Computed values

| formula | space group | case | measured | method | remark | result |
|---|---|---|---|---|---|---|
| Mo2SSe2Te | P3m1 | Cl on the Se site (Cl_Se) (site 1 of 2), 25% Cl | - | DFT-LDA | doubtful | cell spin magnetic moment 0.000 Bohr magnetons; max. atomic spin moment ms 0.000 Bohr magnetons |
| CaLa2Zn | Immm | - | - | PET-OMat-S (machine-learned potential) | - | bulk modulus 27 GPa |
| SrMgAl3 | I-4m2 | neutral Mg antisite on the Al site (Mg_Al) (4-fold site), 45-atom cell | - | HSE06 hybrid DFT | - | DOS within ~0.4 eV of EF 0.257 states/eV per atom |
| BaSrBiCl | Cm | - | - | rev-vdW-DF2 | - | directionally averaged hole effective mass (harmonic mean) 0.371 m_e |
| LaIr2GeSi | I4mm | (100) surface plane, 16.5 Å film | - | r2SCAN+SOC | doubtful: it includes the strain energy of another functional's geometry | surface formation energy 1.60 J/m^2 |
| Hf5Ge3N | P6_3/mcm | neutral C at an interstitial site (C_i), 36-atom cell, from the pure elements | - | optB88-vdW | doubtful: it includes the strain energy of another functional's geometry | energy of formation 1.71 eV |
| ordered Ba0.5Sr2.5Mg2 | P4/mmm | neutral missing Sr atom (v_Sr) (site 1 of 3), 40-atom cell | - | r2SCAN meta-GGA | - | average outward displacement of the defect's nearest neighbors -0.674 Å; largest atomic shift in the host crystal 0.679 Å |
| GeC | P-6m2 | (11-20) surface plane, 8.0 Å film | - | vdW-DF2 | - | vacuum work function 4.96 eV |
| Sc4Pt2AgCu | R-3m | neutral missing Cu atom (v_Cu), 32-atom cell | - | r2SCAN meta-GGA | - | DOS within ~0.4 eV of EF 0.649 states/eV per atom |
| B5SbAs4 | R3m | (11-20) surface plane, 6.9 Å film | - | vdW-DF-C09 | - | E_vac − E_VBM 5.23 eV |
| L12 YbIn3 | - | - | - | SevenNet-0 (machine-learned potential) | - | formation energy -0.41 eV/atom |
| MgGa2Al2 | I4/mmm | neutral missing Mg atom (v_Mg), 45-atom cell, from the pure elements | - | DFT (PBEsol) | - | energy of formation 0.79 eV |
| Ru3PtGa4 | R-3m | (10-10) surface, 6.1 Å film | - | r2SCAN meta-GGA | - | surface formation energy 2.10 J/m^2 |
| Pb4GeTe5 | I4 | (100) surface plane, 15.0 Å film | - | r2SCAN meta-GGA | - | surface formation energy 0.23 J/m^2 |
| Mo2VSe6 | Cm | - | - | HSE06 hybrid DFT | doubtful | calculated bandgap 0.47 eV |
| Nb5Si4 | P6_3/mcm | neutral missing Nb atom (v_Nb) (7-fold site), 36-atom cell, Nb-rich | - | r2SCAN meta-GGA | - | energy of formation 1.92 eV |
| CaP2N4 | Cc | neutral missing N atom (v_N) (site 2 of 4), 28-atom cell | - | r2SCAN meta-GGA | - | cell spin magnetic moment 1 Bohr magnetons; max. atomic spin moment ms 0.110 Bohr magnetons |
| CoPS | Pca21 | (100) surface, 8.0 Å film | - | r2SCAN meta-GGA | - | conduction band minimum below the vacuum level 4.91 eV |
| MgAl2GeO6 | C2/c | Au on the Mg site (Au_Mg), 1 in 4 | - | DFT (PBEsol) | - | cell spin magnetic moment 1 Bohr magnetons; max. atomic spin moment ms 0.424 Bohr magnetons |
| ordered In0.5Ga0.5As | Amm2 | Sn on the As site (Sn_As) (next to 1 As and 5 In), 1 in 24 | - | HSE06 hybrid DFT | - | DOS within ~0.4 eV of EF 0.260 states/eV per atom |
| Hf2Ti2SnS10 | C2/m | - | - | SOGGA | - | effective mass of electrons 0.67 m_e |
| Sr2Zn5Sn3 | P4mm | neutral Sn vacancy (site 2 of 3), 30-atom cell | - | MS-PBEl | - | DOS within ~0.4 eV of EF 0.327 states/eV per atom |
| RbLiPbCl6 | P312 | - | - | DFT (PBEsol) | - | calculated largest gap near EF 4.172 eV; calculated gap between the highest occupied and lowest unoccupied levels 1.753 eV |
| ε-MoO3 | - | P on the Mo site (P_Mo), 12.5% P | undoped MoO3 (Pnma): band gap = 2.8 eV (powder, diffuse reflectance) | HSE12 | - | calculated largest gap near EF 2.967 eV; calculated gap between the highest occupied and lowest unoccupied levels 2.967 eV; cell spin magnetic moment 1 Bohr magnetons; max. atomic spin moment ms 0.673 Bohr magnetons |